1. orthorhombic SiC (Aem2): HSE06 volume 10.4 Å³ per atom; vs experiment: SiC (R3m): volume = 10.33 Å³/atom (diffraction)
2. hexagonal Re7CN2 (P-6m2): PBEsol volume 11.6 Å³ per atom
3. monoclinic Sc6GeSe5 (C2/m): r2SCAN volume 20.6 Å³ per atom
4. trigonal Ca2SF2 (P-3m1): r2SCAN volume 17.3 Å³ per atom
5. Ag2TeO4 (Pbcn): r2SCAN volume 13.9 Å³ per atom
6. rhombohedral Lu2Co3Ga (R-3m): r2SCAN volume 15.6 Å³ per atom
7. Mo2Tc2C3 (P63/mmc): r2SCAN volume 10.8 Å³ per atom
8. trigonal ZrSeS (P-31m): r2SCAN+rVV10 volume 24.4 Å³ per atom
9. orthorhombic ThSiC2 (P2_12_12_1): r2SCAN volume 14.0 Å³ per atom
10. tetragonal Co3Ga2 (P4/mmm): r2SCAN volume 11.6 Å³ per atom
11. monoclinic Pd6InBi11 (Cm): r2SCAN volume 25.4 Å³ per atom
12. tetragonal Ti29N31 (P4/mmm): r2SCAN volume 9.6 Å³ per atom